C [Fd-3m], O substituting for C, 1 in 32 / mBJ / calculated widest DOS gap near the Fermi level E$_F$ 2.524 eV / calculated energy gap between occupied and unoccupied states 1.086 eV [lab value: undoped C (diamond, Fd-3m): band gap 5.4 eV (300 K)]
γ-HMnO2 [P21/c] / r2SCAN+rVV10 / maximum local spin moment 3.204 μB
K$_4$IrO$_4$ (100) [I4/m], 15.6 Å film / PW91 / total magnetic moment per atom 0.33 Bohr magnetons per atom
RuRhAl$_2$ [P4/mmm] / DFT (PBE) (remark: doubtful) / DOS near E$_F$ (about ±0.4 eV) 0.398 states/eV per atom
TaMoSe$_4$ [Cm], atomically thin sheet, 2 layers / PBE+D3(BJ) / mean nearest-neighbor separation 2.554 angstrom / separation of the outermost nuclei along the surface normal 9.609 angstrom / average spacing between neighboring layers 6.240 angstrom
Sr$_2$TiSnO$_6$ [I4/m], neutral Ti antisite on the Sr site, 30-atom cell, from the pure elements / DFT (PBE) / ΔE$_f$ 2.00 eV
Sc$_2$In$_2$Al$_3$N$_7$ [R3m], Si-for-In substitution (site 2 of 2), 25% Si / r2SCAN meta-GGA (remark: doubtful) / calculated widest DOS gap near the Fermi level E$_F$ 0.537 eV
zirconium nitride fluoride (ZrNF) [F$\bar{4}$3m], (110) surface plane, 5.5 Å film / AM05 / E$_{vac}$ − E$_{VBM}$ 4.65 eV
trigonal dititanium carbide (11$\bar{2}$0) [R$\bar{3}$m], 4.6 Å film / MACE-MPA-0 (machine-learned potential) / surface formation energy 2.75 J m⁻²
GeSb2Se2Te2 [R3m] / DFT-LDA (remark: doubtful: the gap is so narrow that the bands may be inverted) / harmonic mean of the directional hole effective masses 0.928 m_e
wurtzite gallium monoarsenide (10$\bar{1}$0), 6.9 Å film / r2SCAN meta-GGA / surface formation energy 0.60 J m⁻² [lab value: GaAs (zinc-blende, F-43m): surface energy 0.86 J/m² ((110) face)]
HfSeTe [P3m1], atomically thin sheet, 2 layers / rev-vdW-DF2 (remark: doubtful) / workfunction 5.11 eV
Hg$_2$SeTe (11$\bar{2}$0) [P3m1], 4.4 Å film / PET-OMAD-S (machine-learned potential) / surface formation energy 0.12 J m⁻²
orthorhombic MgGeN2 [Pna21], (100) surface, 10.9 Å film / DFT-LDA / CBM depth below vacuum 3.69 eV
MoReS$_4$ [Pm], atomically thin sheet, 1 layer / DFT-LDA / workfunction 4.74 eV
rhombohedral dibismuth triselenide, As-for-Se substitution (3-fold site), 16.7% As / PBE+D3(BJ) / lattice parameter a 4.110 angstrom / cell parameter along the c axis 28.12 angstrom / ⟨d⟩ from the doped site to its 3 NNs 2.797 angstrom / relative change in mean atomic volume -2.426 %
In$_3$GaAs$_4$ (010) [Cm], 10.6 Å film / DFT (PBEsol) / surface formation energy 0.55 J m⁻²
TaTi$_3$Si$_4$ [Pmmm], Nb-for-Ta substitution, 1 in 4 / DFT (PBEsol) / lattice parameter a 3.565 angstrom / unit cell dimension b 4.299 angstrom / cell parameter along the c axis 7.554 angstrom / ⟨d⟩ from the doped site to its 12 NNs 2.762 angstrom / relative change in mean atomic volume -0.054 %
orthorhombic GeS [Pnma], sheet, 3 layers / DFT-LDA / CBM depth below vacuum 3.91 eV [lab value: GeS (Pnma): electron affinity 4.11 eV (photoemission ionisation energy minus band gap)]
IrRh$_4$Al$_5$ [P4/m] / DFT (PBEsol) / lattice parameter a 6.654 angstrom / cell parameter along the c axis 2.977 angstrom
CrMoCN [P3m1] / DFT-LDA (remark: doubtful: it includes the strain energy of another functional's geometry) / E$_{form}$ -0.45 eV/atom
FeNiS$_4$ (110) [P2/m], 10.8 Å film / optB88-vdW (remark: doubtful) / DOS near E$_F$ (about ±0.2 eV) 0.522 states/eV per atom
CaCdF4 [R-3m], neutral Cd-on-Ca antisite, 24-atom cell, from the pure elements / DFT (PBEsol) / ΔE$_f$ 5.38 eV
Hf2Ni3Si4 [Cmce], (110) surface, 4.8 Å film / DFT (PBEsol) / workfunction 4.51 eV